compound & space group & case & functional & remark & result & observed \\
\hline
Mo3ReS5Se3 & P3m1 & (0001) plane strained biaxially by +0.8% & LDA & - & density of states within about 0.4 eV of the Fermi level 0.252 states/eV per atom; largest spin moment on one atom 0.000 μB & - \\
Sc2Ge2Te5 & P-3m1 & (0001) plane strained biaxially by -2% & rVV10 & without LO-TO splitting & top optical phonon 238 cm⁻¹ & - \\
Cu2O (cuprous oxide) & Pn-3m & - & MACE-MPA-0 (machine-learned potential) & without LO-TO splitting & top optical phonon 596 cm⁻¹ & highest zone-centre phonon = 605 cm⁻¹ (cuprite, single crystal, infrared reflectance with Kramers-Kronig transformation) \\
Si5CGe4 & Imm2 & (001) plane strained biaxially by +1% & MACE-MPA-0 (machine-learned potential) & without LO-TO splitting & top optical phonon 508 cm⁻¹ & - \\
fcc calcium & Fm-3m & ε_[001] = -1%, uniaxial & SevenNet-0 (machine-learned potential) & - & volume 42 Å³ per atom & unstrained Ca (Fm-3m): volume = 43.34 Å³/atom (diffraction) \\
Zr3Ni3Sb4 (zirconium nickel antimonide) & I-43d & under an applied pressure of 2.5 GPa & GGA-PBEsol & - & lowest optical phonon at the zone centre (negative if imaginary) 92.53 cm⁻¹ & - \\
Li2ClF & P4/mmm & - & PBE+D3(BJ) & - & mean electronic relative permittivity 2.529; long-wavelength refractive index (mean over directions) 1.590; birefringence (extraordinary less ordinary index) -0.038 & - \\
C3Si2 & R3m & (0001) plane strained biaxially by +1% & r²SCAN & - & hole mass (harmonic mean over directions) 0.596 m_e & - \\
TiTaN2 & P4/mmm & - & GGA-PBE & - & density of states within about 0.2 eV of the Fermi level 0.469 states/eV per atom & - \\
Bi2S3 (bismuth sulfide) & R-3m & ε_[11-20] = -1%, uniaxial & CHGNet 0.3.0+D3(BJ) (machine-learned potential) & - & volume 25 Å³ per atom & unstrained Bi2S3 (Pnma): volume = 25.35 Å³/atom (diffraction) \\
Mo & Im-3m & - & r2SCAN+rVV10 & - & density of states within about 0.2 eV of the Fermi level 0.559 states/eV per atom; mean Fermi velocity 8.463 10⁵ m/s; shear modulus (Hill average) 131.2 GPa; Young's modulus (Hill average) 340.2 GPa; elastic constant C11 506.1 GPa; elastic constant C12 166.1 GPa & shear modulus = 125 GPa (bcc, polycrystal), Young's modulus = 325 GPa (bcc, 298 K), C11 = 460 GPa (bcc), C12 = 161.6 GPa (298 K, ultrasonic pulse superposition) \\
tetragonal lanthanum oxyfluoride & - & - & GW (G0W0 from PBE) & doubtful & calculated band gap 7.4 eV & - \\
Mg3SSeTe & P3m1 & - & GGA-PBEsol & - & lowest optical phonon at the zone centre (negative if imaginary) 37.32 cm⁻¹; mean electronic relative permittivity 4.949; long-wavelength refractive index (mean over directions) 2.225 & - \\
InAl5N3P3 & P3m1 & - & GGA-PBEsol & - & energy of formation -0.5 eV per atom & - \\
TaNbSe5 (tantalum niobium selenide) & I4mm & - & SevenNet-0 (machine-learned potential) & - & volume 41 Å³ per atom & - \\
TiSiC2 & P3m1 & - & optB88-vdW & doubtful & hole mass (harmonic mean over directions) 0.713 m_e & - \\